Task: estimate the WC result for In<sub>2</sub>Zr<sub>8</sub>C<sub>3</sub>N<sub>3</sub> in P-3m1, #164.
Answer: mean density of states in a window of roughly ±0.4 eV centred on E<sub>F</sub> 0.274 states/eV per atom

Task: estimate the PBEsol result for a Sr<sub>Ba</sub> center in double perovskite ReCdBa<sub>2</sub>O<sub>6</sub> (1 in every 8 substituted).
Answer: mean density of states in a window of roughly ±0.4 eV centred on E<sub>F</sub> 0.438 states/eV per atom, spin polarization near the Fermi level 49.73 %, net spin magnetisation per cell 3.949 μB and largest local spin magnetic moment μ<sub>spin</sub> 0.483 μB

Q: What does HSE06 give for a Cd<sub>Li</sub> center (site 1 of 3) in ReLi<sub>5</sub>O<sub>6</sub> in C2/m, #12 (1 in every 20 substituted)?
A: The calculated largest energy gap near the Fermi level is 2.376 eV, the calculated HOMO-LUMO gap is 0.167 eV, the net spin magnetisation per cell is 1 μB and the largest local spin magnetic moment μ<sub>spin</sub> is 0.265 μB.

Q: What does r2SCAN give for Zn2SeTe in R3m?
A: The unit-cell edge length a is 4.171 angstrom and the cell length c is 81.58 angstrom.

Q: What does r2SCAN give for NiCu<sub>3</sub>Cs<sub>4</sub>As<sub>4</sub> in P1, #1?
A: The formation energy is -0.40 eV/atom.

Q: What does r2SCAN give for a neutral V<sub>Si</sub> center (next to 3 Ge and 1 Si) in Sn<sub>5</sub>Ge<sub>4</sub>Si<sub>3</sub> in Cm, #8 (calculated in a cell of 36 atoms)?
A: The mean density of states in a window of roughly ±0.4 eV centred on E<sub>F</sub> is 0.154 states/eV per atom.

Q: What does mBEEF give for a W<sub>Ta</sub> center in Nb<sub>2</sub>Ta<sub>2</sub>HfC<sub>5</sub> in R-3m, #166 (1 in every 8 substituted)?
A: The mean density of states in a window of roughly ±0.4 eV centred on E<sub>F</sub> is 0.279 states/eV per atom.

Task: estimate the sX-LDA result for the (001) surface of Pb<sub>2</sub>SrF<sub>6</sub> in Immm, #71 (slab thickness = 18.6 Å).
Answer: calculated VBM–CBM gap 5.35 eV

Q: What does SevenNet-l3i5 (machine-learned potential) give for Ti<sub>6</sub>NO in P-31c, #163?
A: The single-crystal elastic constant C44 is 65.26 GPa, the Poisson's ratio (Hill) is 0.306, the speed of sound (longitudinal, polycrystalline) is 7.023 km s⁻¹, the transverse sound velocity v<sub>t</sub> of the polycrystalline aggregate is 3.713 km s⁻¹ and the elastic-constant Debye temperature T<sub>D</sub> is 513.9 K.

Q: What does HSE06 give for the (10-11) surface of Sn<sub>3</sub>Sb<sub>2</sub>Se<sub>6</sub> in P-31m, #162 (slab thickness = 9.3 Å) (remark: doubtful: this k-mesh is coarse for a metal)?
A: The conduction band minimum below the vacuum level is 3.63 eV.

Q: What does HSE06 give for the (110) surface of MgSc3In2 in P4/mmm (7.5 Å film)?
A: The calculated VBM–CBM gap is 0.00 eV.

Task: estimate the PBEsol result for a neutral Y<sub>Ca</sub> center (8-fold site) in Pt<sub>4</sub>YCa<sub>3</sub> in I4/mmm, #139 (32-atom cell, chemical potentials of the pure elements) (remark: doubtful).
Answer: E<sub>f</sub> -1.09 eV

Q: What does HSE06 give for the (100) surface of Sn<sub>2</sub>Ge<sub>3</sub>C in Imm2, #44 (slab thickness = 3.9 Å)?
A: The calculated VBM–CBM gap is 1.06 eV.

Task: estimate the PBEsol result for the (11-20) surface of ZnAuLaAs<sub>2</sub> in P3m1, #156 (slab thickness = 6.5 Å).
Answer: γ<sub>surf</sub> 0.78 J m-2

Task: estimate the PBEsol result for a neutral Al vacancy (5-fold site) in Ba2In5Al3 in P-4m2 (30-atom cell).
Answer: mean density of states in a window of roughly ±0.4 eV centred on E<sub>F</sub> 0.352 states/eV per atom

Task: estimate the HSE03 result for full-Heusler Fe<sub>2</sub>TiSi.
Answer: calculated VBM–CBM gap 1.74 eV
When Fe2TiSi (full Heusler L2_1, Fm-3m) is measured, the band gap is 0.4 eV (film, 300 K, optical absorption).

Q: What does PBEsol give for a Na<sub>Ca</sub> center in Ga<sub>4</sub>CuPt<sub>3</sub>Ca<sub>2</sub> in P-4m2, #115 (1 in every 8 substituted)?
A: The mean density of states in a window of roughly ±0.4 eV centred on E<sub>F</sub> is 0.457 states/eV per atom.

Task: estimate the LDA result for ZrGe<sub>3</sub>S<sub>2</sub>Se<sub>6</sub> in P1, #1 (remark: doubtful: it includes the strain energy of another functional's geometry).
Answer: formation energy -0.49 eV/atom

Task: estimate the rMS-RPBEl result for an atomically thin sheet of RhNb<sub>2</sub>S<sub>6</sub> in C2/m, #12 (2-layer) (remark: doubtful).
Answer: E<sub>vac</sub> − E<sub>F</sub> 5.85 eV

Task: estimate the r²SCAN+D3(BJ)-ATM+SOC result for the (110) surface of IrV<sub>2</sub>Ti in F-43m, #216 (slab thickness = 6.4 Å) (remark: doubtful: it includes the strain energy of another functional's geometry).
Answer: γ<sub>surf</sub> 3.09 J m-2

Task: estimate the r²SCAN+rVV10 result for Cu<sub>3</sub>Ag<sub>2</sub>F<sub>8</sub> in C2/m, #12 (remark: doubtful: it includes the strain energy of another functional's geometry).
Answer: formation energy -1.57 eV/atom

Task: estimate the r²SCAN+rVV10+SOC result for a Rh<sub>Si</sub> center (next to 6 Co and 3 Ti) in CoTiSi in P31m, #157 (1 in every 9 substituted).
Answer: substitutional energy 2.03 eV

Task: estimate the PBEsol result for a Hf<sub>Sr</sub> center (8-fold site) in monoclinic distrontium silicate (1 in every 8 substituted) (remark: doubtful: differences from other cells or methods may come from unequal k-meshes, smearings or other settings).
Answer: largest local spin magnetic moment μ<sub>spin</sub> 0.598 μB

Q: What does r2SCAN give for a neutral V<sub>Zr</sub> center (next to 12 Mn and 4 Zr) in GaMn<sub>8</sub>Zr<sub>3</sub> in P3m1, #156 (calculated in a cell of 36 atoms) (remark: doubtful)?
A: The mean density of states in a window of roughly ±0.4 eV centred on E<sub>F</sub> is 0.953 states/eV per atom and the spin polarization near the Fermi level is -4.54 %.